First-principles data

Task: estimate the DFT (PBE) result for Cu2O [Pn-3m] (remark: doubtful).
Answer: aggregate compressional wave velocity V_P 4.420 km/s, transverse sound velocity v_t of the polycrystalline aggregate 1.109 km/s and Debye temperature from elastic constants 159.5 K
Experimentally, it has a longitudinal speed of sound of 4.5 km/s (single crystal) and a Debye temperature of 188 K.

Q: What does GFN1-xTB (tight binding) give for Nb?
A: The aggregate compressional wave velocity V_P is 4.262 km/s, the transverse sound velocity v_t of the polycrystalline aggregate is 2.107 km/s and the Debye temperature from elastic constants is 263.5 K.
Measurements on Nb (Im-3m) find a longitudinal speed of sound of 5068 m/s, or 5.068 km/s (293 K), a transverse speed of sound of 2100 m/s (bcc) and a Debye temperature of 275 K (low-temperature value).

Task: estimate the CHGNet 0.3.0 (machine-learned potential) result for cubic perovskite SrNbO3.
Answer: aggregate compressional wave velocity V_P 6.476 km/s, transverse sound velocity v_t of the polycrystalline aggregate 3.123 km/s and Debye temperature from elastic constants 437.2 K

Task: estimate the rigid-ion Morse (force field) result for TiSiO4 [F-43m] (at the lattice parameters of SnSiO4).
Answer: aggregate compressional wave velocity V_P 8.099 km/s, transverse sound velocity v_t of the polycrystalline aggregate 4.658 km/s and Debye temperature from elastic constants 545.2 K

Task: estimate the MACE-MPA-0 (machine-learned potential) result for Mo3Ni [Pm-3m] (at the lattice parameters of Fe3Ni).
Answer: aggregate compressional wave velocity V_P 8.002 km/s, transverse sound velocity v_t of the polycrystalline aggregate 3.416 km/s and Debye temperature from elastic constants 508.0 K

Task: estimate the PET-OMAD-S (machine-learned potential) result for fluorite-type PtAl2.
Answer: aggregate compressional wave velocity V_P 4.896 km/s, transverse sound velocity v_t of the polycrystalline aggregate 2.370 km/s and Debye temperature from elastic constants 307.9 K

Q: What does GFN1-xTB (tight binding) give for W?
A: The aggregate compressional wave velocity V_P is 5.111 km/s, the transverse sound velocity v_t of the polycrystalline aggregate is 2.761 km/s and the Debye temperature from elastic constants is 356.3 K.
When it is measured, the longitudinal speed of sound is 5410 m/s (polycrystal, drawn), the transverse speed of sound is 2890 m/s, or 2.89 km/s (298 K, annealed) and the Debye temperature is 400 K (compiled low-temperature limit).

Q: What does PET-OMAD-S (machine-learned potential) give for rock-salt SnS [Fm-3m]?
A: The aggregate compressional wave velocity V_P is 4.239 km/s, the transverse sound velocity v_t of the polycrystalline aggregate is 2.175 km/s and the Debye temperature from elastic constants is 252.7 K.
Experiment gives SnS (Pnma) a longitudinal speed of sound of 3715 m/s (ultrasonic pulse echo) and a transverse speed of sound of 1701 m/s (ultrasonic pulse echo). Experiment gives SnS (orthorhombic layer, Pnma) a Debye temperature of 300 K (calorimetric, three-dimensional Debye fit over narrow temperature range).

Task: estimate the GFN1-xTB (tight binding) result for Si-II.
Answer: aggregate compressional wave velocity V_P 8.688 km/s, transverse sound velocity v_t of the polycrystalline aggregate 4.921 km/s and Debye temperature from elastic constants 635.9 K
As measured, Si (Fd-3m) has a longitudinal speed of sound of 8.43 km/s (approximate, anisotropic). As measured, Si (diamond, Fd-3m) has a transverse speed of sound of 5845 m/s (298 K). As measured, Si (phase not stated) has a Debye temperature of 645 K (low-temperature value).

Q: What does DFT (PBEsol) give for SnGe2C3 [Imm2]?
A: The aggregate compressional wave velocity V_P is 7.237 km/s, the transverse sound velocity v_t of the polycrystalline aggregate is 4.432 km/s and the Debye temperature from elastic constants is 617.4 K.

Q: What does PBEsol+U give for half-Heusler ScNiSb [F-43m]?
A: The aggregate compressional wave velocity V_P is 5.478 km/s, the transverse sound velocity v_t of the polycrystalline aggregate is 3.175 km/s and the Debye temperature from elastic constants is 400.9 K.

Q: What does PET-OMat-S (machine-learned potential) give for Ni?
A: The aggregate compressional wave velocity V_P is 6.044 km/s, the transverse sound velocity v_t of the polycrystalline aggregate is 3.207 km/s and the Debye temperature from elastic constants is 483.2 K.
When Ni (Fm-3m) is measured, the longitudinal speed of sound is 6040 m/s (298 K), the transverse speed of sound is 3 km/s (approximate) and the Debye temperature is 477 K (compiled low-temperature limit).